[GGA-PBEsol] Hf4S5Te2Se, ultrathin sheet: computed electronic band gap = 0.00 eV
[LDA] MnZnTe2 (space group Cm), +0.75% biaxial strain in the (010) plane: computed electronic band gap = 0.94 eV [observed: unstrained MnZnTe2 (alloy, F-43m): optical gap = 2.0 eV (UV-vis-NIR absorption edge)]
[optB88-vdW] cubic BaSrZrTiO6 (space group No. 216), at 5 gigapascals: computed electronic band gap = 2.42 eV
[MS2] rhombohedral SrZrNi2Sb2 (space group No. 160): computed electronic band gap = 0.00 eV
[revTPSS] Ta2O5 (space group Cmmm): computed electronic band gap = 2.20 eV [observed: Ta2O5 (phase not stated): band gap = 3.9 eV]
[LDA] VSnS4, ultrathin sheet: computed electronic band gap = 0.00 eV
[GGA-PBE] TiRuIr2O8 (space group Pmmm), -1% biaxial strain in the (001) plane: computed electronic band gap = 0.00 eV
[GGA-PBEsol] monoclinic Cu2In2S3Se (space group No. 5), uniaxial [010] strain of +1%: computed electronic band gap = 0.00 eV [observed: CuInS1.5Se0.5 (alloy, I-42d): band gap = 1.3 eV (film, spray pyrolysis)]
[LDA] monoclinic InGaAs2 (space group No. 8), uniaxial [010] strain of +0.8%: computed electronic band gap = 0.00 eV [observed: unstrained Ga0.5In0.5As (alloy, F-43m): band gap = 0.75 eV]
[rev-vdW-DF2] CuNiSeTe (space group Pmm2): computed electronic band gap = 0.00 eV
[r²SCAN] tetragonal ZrSiS (space group No. 129): computed electronic band gap = 0.00 eV [observed: band gap = 0 eV (tetragonal layered, metallic, no gap)]
[PBE+D3] rhombohedral InAlSb2 (space group No. 160): computed electronic band gap = 0.29 eV